Computed values

As measured, YAlO3 (P63/mmc) has a volume of 12.34 Å³/atom (diffraction). YAlO3 (space group Pnma) was studied in r²SCAN, where its volume equals 10.2 Å³ per atom.

When AgGaO2 (Pna21) is measured, the volume is 13.59 Å³/atom (293 K, diffraction). Within BLYP, α-silver gallium oxide is found to have a volume of 13.0 Å³ per atom.

As measured, SrFe2As2 (I4/mmm) has a highest zone-centre phonon of 264 cm⁻¹ (tetragonal ThCr2Si2 type, 300 K, polarized Raman scattering). Within vdW-DF2, SrFe₂As₂ (Sr-122) (space group I4/mmm) (remark: without LO-TO splitting) is found to have a top optical phonon of 233 cm⁻¹.

clathrate-I Au₃Ba₄Ge₂₀ was studied in r²SCAN, where its cohesive energy equals 3.91 eV per atom.

Experimentally, KClO4 (Pnma) has a formation enthalpy of -432.8 kJ/mol (298.15 K). Within r²SCANh, orthorhombic potassium perchlorate is found to have an energy of formation of -0.72 eV per atom.

BaMnO3 (space group P63mc) was studied in revPBE+D3, where its electronic permittivity equals 5.68.

In the lab, MnIrSn (F-43m) shows a volume of 19.69 Å³/atom (diffraction). Within r²SCAN+D4, MnIrSn (space group F-43m) is found to have a volume of 19.1 Å³ per atom.

Within r²SCAN, K₂Mo₃O₁₀ (potassium trimolybdate) (space group C2/c) is found to have an electronic permittivity of 3.14.

Experiment gives I4STl6 (P4/mnc) a volume of 36.69 Å³/atom (293 K, diffraction). I₄STl₆ (space group P4/mnc) was studied in HSEsol, where its volume equals 36.6 Å³ per atom.

Within revPBE+D3, full-Heusler MnRh₂Sn is found to have an energy of formation of -0.47 eV per atom.

Fe₂LuO₄ (space group R-3m) was studied in r²SCAN0, where its spin moment of Fe equals 3.75 μB.

Within GGA-PBEsol, type-a potassium copper fluoride (remark: without LO-TO splitting) is found to have a top optical phonon of 473 cm⁻¹.

Experimentally, LiGaO2 (Pna21) has a band gap of 5.6 eV (orthorhombic). LiGaO2 (space group Pna21) (on the r2SCAN structure) was studied in HISS, where its calculated band gap equals 6.07 eV.

When LaAlO3 (R-3c) is measured, the band gap is 5.6 eV (single crystal, optical measurement). rhombohedral perovskite lanthanum aluminate was studied in HSEsol, where its calculated band gap equals 5.38 eV.

Within optB88-vdW, hexagonal Laves phase Al₂Hf is found to have an energy of formation of -0.43 eV per atom.

Measurements on NbO4Sb (Pna21) find a band gap of 3.12 eV (powder). Within revPBE, stibiocolumbite (NbO₄Sb) is found to have a calculated least direct gap of 2.88 eV.

As measured, Tl2Ba2CaCu2O8 (I4/mmm) has a = 3.85, c = 29.55 Å (2212, tetragonal). Within GGA-PBE, Tl₂Ba₂CaCu₂O₈ (Tl-2212) (space group I4/mmm) is found to have a lattice constant a of 3.884 Å and a lattice constant c of 30.339 Å.

When CuCrO2 (R-3m) is measured, the ordered moment is 2.8 μB (single crystal, for Cr, 5 K, neutron diffraction). Within GGA-PBE, CuCrO2 (space group R-3m) is found to have a spin moment of Cr of 2.33 μB.

Experimentally, BN (F-43m) has a zone-centre TO phonon of 1054 cm⁻¹ (zincblende). Within HSE06+D3, c-boron nitride is found to have a TO phonon at Γ of 1100 cm⁻¹.

As measured, SiB6 (Pm-3m) has a = 4.13 Å (diffraction). Within HSEsol, SiB₆ (silicon hexaboride) (space group Pm-3m) is found to have a lattice constant a of 4.101 Å.

In experiments on KBH4 (P42/nmc), the volume is 12.01 Å³/atom (diffraction). Within r²SCAN, beta-potassium borohydride is found to have a volume of 12.0 Å³ per atom.

When PbBrF (P4/nmm) is measured, the volume is 22.10 Å³/atom (diffraction). Within HSE06+D3, matlockite-type lead fluorobromide is found to have a volume of 21.6 Å³ per atom.

L21 AlCo₂Ti was studied in optB86b-vdW, where its volume equals 12.1 Å³ per atom.

Within PBE+D3, CaFe₄Sb₁₂ (space group Im-3) is found to have an energy of formation of -0.21 eV per atom.

In experiments on C (P63/mmc), the volume is 8.82 Å³/atom (diffraction). Within SCAN, 2H graphite (carbon) is found to have a volume of 9.1 Å³ per atom.

In the lab, RbCl (Fm-3m) shows a zone-centre TO phonon of 117 cm⁻¹. Within r²SCAN+rVV10, rock-salt RbCl (space group Fm-3m) is found to have a TO phonon at Γ of 127 cm⁻¹.

Experiment gives TbMnO3 (Pnma) a smallest direct gap of 1.7 eV (single crystal, 295 K, ellipsometry). Within r²SCAN+D4, o-terbium manganite (remark: 4f levels left out) is found to have a calculated least direct gap of 1.15 eV.

Measurements on Y2SiO5 (C2/c) find an electronic permittivity of 3.11 (least principal value, infrared generalized ellipsometry). X2-yttrium orthosilicate (space group C2/c) was studied in r²SCAN, where its electronic permittivity equals 3.30.

Within r²SCAN+D4, BPt₂ (space group P6₃/mmc) is found to have an energy of formation of -0.20 eV per atom.

Measurements on KNO3 (Pnma) find a static permittivity of 5 (niter). potassium nitrate phase II was studied in BLYP, where its static permittivity equals 5.1.

Experimentally, CrOCl (Pmmn) has a formation enthalpy of -566.47 kJ/mol, or -1.957 eV/atom (298 K). Within r²SCAN0, CrOCl (chromium(III) oxychloride) (space group Pmmn) is found to have an energy of formation of -2.16 eV per atom.

In experiments on O21Se6Sr4V2 (Fdd2), the band gap is 2.66 eV (powder, UV-vis diffuse reflectance). Within LC-ωPBE, O₂₁Se₆Sr₄V₂ (space group Fdd2) (r2SCAN-optimized structure) is found to have a calculated band gap of 9.68 eV.